Simulation summary

Crystal, Symmetry, Method, Volume per atom [Å3/atom], experiment
MoFe2B4, Immm, PET-OMat-S (machine-learned potential), 8, volume = 8.47 Å³/atom (diffraction)
MnZnS2, P4/mmm, LDA, 15, -